First-principles data

According to optB88-vdW, Pd5TaSi (space group #123) has a cell volume per atom of 15.7 Å3/atom.
According to GGA-PBEsol, 1T-molybdenum diselenide has a density ρ of 7.025 g/cc, a mean nearest-neighbor separation of 2.536 Å, a cell parameter a of 3.241 Å, a c-axis lattice parameter of 6.598 Å and an average of the 6 shortest interatomic distances from the Mo site of 2.536 Å. As measured, MoSe2 (2H, P63/mmc) has a density of 6.98 g/cm³.
At the r²SCAN level, Rh2MoTi3 (space group #164) shows a mean density of states in a window of roughly ±0.4 eV centred on EF of 0.492 states/eV per atom.
At the GGA-PBEsol level, RaIrPtO6 (space group P-31m) shows an E_form of -1.22 eV per atom.
According to GGA-PBEsol, Nb5Ir7 (space group Pmm2) (-2.4% uniaxial strain along [010]) has a mean density of states in a window of roughly ±0.4 eV centred on EF of 0.796 states/eV per atom, a strain energy Es of 11.71 meV per atom and an axial stress under uniaxial loading (tensile positive) of -10.36 GPa.
At the GGA-PBEsol level, SnNi4SiO8 (space group #216) (spins up-up-down-down) shows a net magnetization of 0.00 Bohr magnetons per atom.
According to r²SCAN+D3(BJ), arsenic monosulfide (space group #36) (at 4.5 GPa) has a density ρ of 4.741 g/cc, a mean nearest-neighbor separation of 2.348 Å and a shortest interatomic distance involving As of 2.322 Å. In the lab, AsS (α, P21/c) at ambient pressure shows a density of 3.5 g/cm³ (298 K).
According to r²SCAN, In3B2P5 (space group P4/mmm) has a density ρ of 4.990 g/cc, a mean nearest-neighbor separation of 2.365 Å, a cell parameter a of 2.960 Å, a c-axis lattice parameter of 19.78 Å and an average of the 5 shortest interatomic distances from the B site of 2.188 Å.
According to r²SCAN, Pt4SrAs6 (space group #15) has a cell parameter a of 8.639 Å, a lattice parameter b of 8.376 Å, a c-axis lattice parameter of 12.04 Å, a density ρ of 10.04 g/cc, a mean nearest-neighbor separation of 2.497 Å and a β (conventional cell) of 90.89 degrees. Experimentally, it has a = 8.582 Å (X-ray diffraction, on the paper's own axes).
At the GGA-PBEsol level, Al4CuNi2 (space group #166) shows a cell volume per atom of 14.7 Å3/atom.
According to GGA-PBEsol, Ga2Ti5ZrO2 (space group #38) (on the lattice of Hf5ZrGa2O2) has a mean density of states in a window of roughly ±0.2 eV centred on EF of 0.652 states/eV per atom.
At the HSE level, Gd4Rb3CsS8 (space group #166) (on the lattice of CsRb3Gd4Se8) shows a GH of 18.96 GPa, a Young's modulus E in the Hill approximation of 45.41 GPa, a C11 of 62.81 GPa, a C12 of 13.04 GPa, a C13 of 6.31 GPa and a C33 of 50.67 GPa.
At the PET-OMAD-S (machine-learned potential) level, In2Ga2P3As (space group #119) shows a cell volume per atom of 23.4 Å3/atom.
According to vdW-DF3-opt2, SrN6 (space group P21/m) (on the lattice of BaN6) has a calculated E_gap of 3.88 eV.
According to HSE06+BSE, NbTaY2O8 (space group #3) has an EB of the lowest-lying direct exciton of 1.133 eV, a first bright exciton energy EX of 4.867 eV, an optical reflectivity at a wavelength of 589 nm of 14.23 % and a refractive index n (λ = 589 nm) of 2.212.
At the HSE12 level, Ga3Al3Rh4Ir2 (space group #47) (+1.6% uniaxial strain along [100]) shows a strain energy Es of 3.101 meV per atom and an axial stress under uniaxial loading (tensile positive) of 4.254 GPa.